Experiment gives unstrained BaSe (NaCl structure, Fm-3m) a smallest direct gap of 3.66 eV (2 K, at X).
Task: estimate the GW (G0W0@PBE) result for rock-salt BaSe in Fm-3m (+1.5% biaxial strain in the (001) plane, other dimensions held).
Answer: calculated min. direct gap 3.323 eV

When SiC (3C, F-43m) is measured, the smallest direct gap is 6.0 eV (298 K).
Task: estimate the rev-vdW-DF2 result for 4H-carborundum.
Answer: calculated min. direct gap 3.354 eV

Task: estimate the DFT (r2SCAN) result for Cs4HfTiCl12 in R-3m (at 8 GPa).
Answer: calculated min. direct gap 2.716 eV

Q: What does DFT (PBE) give for MgZnSe2 in P3m1?
A: The calculated min. direct gap is 1.564 eV.

Task: estimate the GW (G0W0@PBE) result for CaMgNH in I41md (under biaxial strain of +1.5% in the (100) plane).
Answer: calculated min. direct gap 2.603 eV

Task: estimate the HSE06@PBE result for a 2D slab of TlGaS2 (thallium thiogallate) (under an in-plane biaxial strain of -1%).
Answer: calculated min. direct gap 2.131 eV

Task: estimate the HSE06@PBE result for GaAlN2 in P3m1.
Answer: calculated min. direct gap 3.970 eV

Q: What does HSE06@PBE give for Li7AgO4 in P-43m (lattice parameters set to NaLi7O4 values)?
A: The calculated min. direct gap is 4.250 eV.

Measurements on BiOI (P4/nmm) find a smallest direct gap of 1.94 eV (298 K, optical absorption).
Task: estimate the GW (G0W0@PBE) result for matlockite-type bismuth(III) oxyiodide.
Answer: calculated min. direct gap 2.701 eV

Task: estimate the DFT (r2SCAN) result for HfZr3O8 in Amm2 ([100] axis strained uniaxially by +1.5%).
Answer: calculated min. direct gap 4.715 eV

Q: What does hybrid DFT (HSE06) give for SnSi2Ge3 in Imm2 (biaxially strained by +2.4% in the (001) plane, cell otherwise fixed)?
A: The calculated min. direct gap is 1.032 eV.

Task: estimate the HSE06@PBE result for InGaPAs in Pmm2 (under biaxial strain of -0.5% in the (100) plane).
Answer: calculated min. direct gap 0.817 eV

Q: What does RPBE give for Hf3ZrO8 in P-42m?
A: The calculated min. direct gap is 4.569 eV.

Task: estimate the HSE06@PBE result for InGa5P3As3 in P3m1 (at 1.5 GPa).
Answer: calculated min. direct gap 1.363 eV

Task: estimate the DFT (PBEsol) result for CaLa2Te4 in I-42d.
Answer: calculated min. direct gap 1.168 eV

Q: What does r²SCANh give for Zr2S3Te in R-3m?
A: The calculated min. direct gap is 0.216 eV.

Q: What does HSE06@PBE give for MgGeSn2N4 in C2?
A: The calculated min. direct gap is 1.502 eV.

Task: estimate the GW (G0W0@PBE) result for BiF3 (bismuth(III) fluoride) in Fm-3m.
Answer: calculated min. direct gap 5.734 eV

Q: What does HSE06@PBE give for Al2PAs in P3m1 (under biaxial strain of -4.5% in the (11-20) plane)?
A: The calculated min. direct gap is 2.072 eV.

Q: What does GW (G0W0@PBE) give for Be2YN2Cl in P-6m2 (-1.6% biaxial strain in the (0001) plane)?
A: The calculated min. direct gap is 3.131 eV.

Q: What does r²SCANh give for YIn2AlN4 in P2/m?
A: The calculated min. direct gap is 2.090 eV.

Measurements on LiNbO3 (R3c) find a smallest direct gap of 4.12 eV (optical absorption).
Q: What does SCAN give for ferroelectric LiNbO3 in R3c?
A: The calculated min. direct gap is 3.859 eV.

Task: estimate the HSE06@PBE result for GeSiO4 in P21/c (+2% uniaxial strain along [001]).
Answer: calculated min. direct gap 4.468 eV

Task: estimate the HSEsol result for a 2D slab of MoWS4 (uniaxial strain εyy = +4.5%, y in-plane and ⊥ shortest lattice vector).
Answer: calculated min. direct gap 2.047 eV